Computed values

- hexagonal CoSb<sub>6</sub>Te<sub>2</sub> (P-62m), P = 2 GPa: r²SCAN+SOC calculated bandgap energy 0.00 eV
- monoclinic Sc<sub>2</sub>AlIn<sub>3</sub>N<sub>6</sub> (P2/m): WC calculated bandgap energy 0.89 eV
- monoclinic Cu<sub>2</sub>TaCo<sub>3</sub> (Cm): PBEsol formation energy 0.08 eV atom⁻¹
- orthorhombic HgGa<sub>2</sub>S<sub>4</sub> (mercury gallium sulfide) (Aem2): PET-MAD-S 1.6+D3(BJ) (machine-learned potential) volume per atom 22.3 A^3/atom; vs lab value: HgGa2S4 (I-4): volume = 22.21 Å³/atom (diffraction)
- Cu2S (Pn-3m): PBEsol volume per atom 19.3 A^3/atom; vs lab value: Cu2S (P43212): volume = 15.02 Å³/atom (diffraction)
- trigonal Ti<sub>2</sub>VCu<sub>3</sub> (P3m1), P = 8 GPa: LDA ΔV/V -4.545 %
- orthorhombic Na<sub>9</sub>Ga<sub>4</sub> (Cmcm), P = 1 GPa: MACE-MPA-0 (machine-learned potential) volume per atom 25.1 A^3/atom
- W2CuAl5 (P4/mmm): PBE volume per atom 14.8 A^3/atom